DFT-PBE predicts that orthorhombic ZnGeN2 (space group Pna21) (+1.5% shear strain between [001] and [010]) has a harmonic mean of the directional hole effective masses of 0.503 m_e.
DFT (LDA) predicts that rock-salt YS (space group Fm-3m) has a ΔE_f of -2.3 eV/atom.
rev-vdW-DF2 gives AlBPSb (space group R3m) a calculated band-gap energy of 0.0 eV.
DFT-PBE gives ordered MgS₀.₅Se₀.₅ (space group P-4m2, No. 115) (+3.6% (001) biaxial strain) an elastic strain energy of 8.439 meV/atom and a ⟨σ_∥⟩ (tension positive) of 1.450 GPa.
DFT-PBEsol gives ordered In₀.₅Ga₀.₅P₀.₅As₀.₅ (space group Pm, No. 6) (-1.2% (100) biaxial strain) a calculated band-gap energy of 0.4 eV.
DFT-PBE predicts that ordered Ba₀.₂₅Ca₁.₇₅ZnS₃ (space group Pm, No. 6) (fixed BaSr₇Zn₄S₁₂ cell) has an average nearest-neighbor distance ⟨d_NN⟩ of 2.551 Å and an avg. 1NN shell distance (Ca site) of 3.155 Å.
HSE03 predicts that Pb2ZrTiO6 (space group Fm-3m) has a calculated band-gap energy of 3.6 eV.
DFT (LDA) predicts that VGaO₂Se₂ (space group P-6m2, No. 187) (fixed InVO₂Se₂ cell) has a highest spin moment of any atom of 0.000 Bohr magnetons.
DFT-r2SCAN predicts that VCoAg₂F₇ (space group Imma, No. 74) has a highest spin moment of any atom of 2.770 Bohr magnetons.
SevenNet-0 (machine-learned potential) gives ordered PbHf₀.₅Zr₀.₅O₃ (space group P4/mmm, No. 123) (pressurized to 5 GPa) (remark: without LO-TO splitting) an ω_max(Γ) of 774 cm^-1.
DFT-r2SCAN gives FeAg₂GeO₄ (space group Pc, No. 7) a net spin moment of 0.5 μB/atom.
PET-MAD-S 1.6 (machine-learned potential) gives MgSbF5 (space group P21/c) (+0.8% biaxial strain in the (010) plane) an elastic strain energy of 0.408 meV/atom and a ⟨σ_∥⟩ (tension positive) of 0.584 GPa.
PBE+D3(BJ) gives ordered Ga₀.₇₅Al₀.₁₂₅In₀.₁₂₅P (space group Pm, No. 6) (+0.8% [010] uniaxial strain) a harmonic mean of the directional hole effective masses of 0.210 m_e.
revTPSS gives IrRu₃ (space group Pmm2, No. 25) (+3% (001) biaxial strain) a near-Fermi-level density of states (DOS, window half-width ≈ 0.2 eV) of 0.926 states/eV per atom.
DFT-PBEsol predicts that Bi2FeAlO6 (space group R3) has a VRH shear modulus G of 55.40 GPa, a Hill-averaged Young's modulus of 145.0 GPa, an elastic stiffness c11 of 255.7 GPa, an elastic stiffness c12 of 131.7 GPa, an elastic stiffness c13 of 59.03 GPa and an elastic stiffness c33 of 173.8 GPa.
PBE+D3 predicts that CuC₅N₃H₄S (space group P2₁, No. 4) has a calculated E_g^dir of 1.248 eV.
GFN1-xTB (tight binding) gives ordered Sn₀.₁₂₅Si₀.₈₇₅ (space group Amm2, No. 38) a lowest Γ-point phonon frequency excluding acoustic modes (imaginary reported as negative) of 46.89 cm^-1.
PBE+D3 predicts that a two-dimensional crystal of GaS has an electron affinity (EA) of 3.5 eV.
DFT-PBE predicts that Hf3ZrTiN5 (space group Imm2) has an a of 3.179 Å, a unit cell dimension b of 4.503 Å, a cell parameter along the c axis of 15.93 Å, a calculated density of 10.85 g/cm^3, an average nearest-neighbor distance ⟨d_NN⟩ of 2.227 Å and a shortest Ti–neighbor distance in the first coordination shell of 2.186 Å.
MS2 gives a sheet of ZrTe2 (-0.5% uniaxial strain along a shortest lattice vector) a near-Fermi-level density of states (DOS, window half-width ≈ 0.2 eV) of 0.284 states/eV per atom.
As measured, GaSe (P-6m2) has a C11 of 105 GPa (ε, single crystal, Brillouin scattering), a C12 of 32.5 GPa (Brillouin scattering by Chiang et al.), a C13 of 12 GPa (295 K, ultrasound) and a C33 of 34 GPa (295 K, ultrasound). PET-MAD-S 1.6+D3(BJ) (machine-learned potential) predicts that GaSe (space group P-6m2, No. 187) has a VRH shear modulus G of 19.49 GPa, a Hill-averaged Young's modulus of 48.71 GPa, an elastic stiffness c11 of 100.1 GPa, an elastic stiffness c12 of 27.00 GPa, an elastic stiffness c13 of 10.36 GPa and an elastic stiffness c33 of 36.68 GPa.
DFT-PBEsol gives ordered NiGe₀.₂₅Si₀.₇₅ (space group Amm2, No. 38) (+1.5% (001) biaxial strain) a calculated band-gap energy of 0.0 eV.
PW91 predicts that NiPd₂PtSi₄ (space group Pm, No. 6) (-1.6% (001) biaxial strain) has a near-Fermi-level density of states (DOS, window half-width ≈ 0.2 eV) of 0.297 states/eV per atom, an elastic strain energy of 5.597 meV/atom and a ⟨σ_∥⟩ (tension positive) of -3.624 GPa.
DFT-PBE predicts that a two-dimensional crystal of VSe₂ (fixed NbSe₂ cell) has a lowest Γ-point phonon frequency excluding acoustic modes (imaginary reported as negative) of 107.8 cm^-1.